How well do first-principles methods describe C18H12N6O4Zn (C2)?

Volume: calculated: r²SCAN+rVV10 10.23 Å³/atom | measured: 10.78 Å³/atom (293 K, diffraction)